formula & space group & case & measured & method & V/N [Å3/atom] \\
\hline
CoAgAl3 & P3m1 & - & - & EAM (force field) & 16.9 \\
zinc-blende CdS & F-43m & - & volume 24.81 Å³/atom (diffraction) & DFT-PBEsol & 24.8 \\
SrAlGeH & P3m1 & -1% biaxial strain in the (0001) plane & - & DFT-PBE & 19.5 \\
antifluorite Na2Se & Fm-3m & - & volume 26.31 Å³/atom (diffraction) & PET-OMAD-S (machine-learned potential) & 26.0 \\
ScGaAl2N4 & P4mm & - & - & MACE-MPA-0+D3(BJ) (machine-learned potential) & 9.5 \\
HfZr2N3 & P-3m1 & - & - & DFT-r2SCAN & 11.9 \\
MoP & P-6m2 & +3% biaxial strain in the (10-10) plane & unstrained MoP (P-6m2): volume 14.35 Å³/atom (diffraction) & DFT-PBE & 15.1 \\
Cd3STe2 & I-4m2 & - & - & PET-OMAD-S (machine-learned potential) & 30.8 \\
PbMgSe2 & R-3m & - & - & PET-OMat-S (machine-learned potential) & 25.4 \\
perovskite KMgF3 & Pm-3m & - & volume 12.70 Å³/atom (diffraction) & RPBE & 14.4 \\
MgBe7 & P-6m2 & - & - & PET-OMAD-S (machine-learned potential) & 9.6 \\
α-titanium & - & biaxial ε_∥ = +1.6%, (0001) plane & unstrained Ti (P63/mmc): volume 17.66 Å³/atom (diffraction) & DFT-r2SCAN & 17.6 \\
SnSi3 & R3m & - & - & TPSS & 23.8 \\
TiWN2 & P-6m2 & - & - & DFT-PBE & 10.0 \\
marcasite-type RuAs2 & Pnnm & +1% biaxial strain in the (001) plane & unstrained RuAs2 (Pnnm): volume 16.61 Å³/atom (diffraction) & PET-MAD-S 1.6 (machine-learned potential) & 17.2 \\
HfTiGe2 & P4/mmm & - & - & PET-OMat-S (machine-learned potential) & 18.9 \\
Hf2TiB6 & R-3m & - & - & DFT-PBEsol & 9.3 \\
MgZnSSe & P3m1 & P = 3 GPa & - & PET-MAD-S 1.6+D3(BJ) (machine-learned potential) & 21.4 \\
Al2BP3 & I-4m2 & ε_[100] = -0.5%, uniaxial & - & PET-OMat-S (machine-learned potential) & 17.5 \\
calcite-type indium orthoborate & - & - & volume 10.36 Å³/atom (296 K, diffraction) & DFT-PBEsol & 10.5 \\
Hf2Pd & I4/mmm & +1% biaxial strain in the (001) plane & unstrained Hf2Pd (I4/mmm): volume 19.48 Å³/atom (diffraction) & SevenNet-0 (machine-learned potential) & 19.7 \\
fluorite-type PtGa2 & - & - & volume 17.21 Å³/atom (diffraction) & optB86b-vdW & 17.7 \\
wurtzite CdTe & P63mc & - & CdTe (F-43m): volume 34.01 Å³/atom (diffraction) & DFT-PBEsol & 33.9 \\
delafossite CuRhO2 & R-3m & - & volume 11.71 Å³/atom (diffraction) & DFT-PBE & 12.2 \\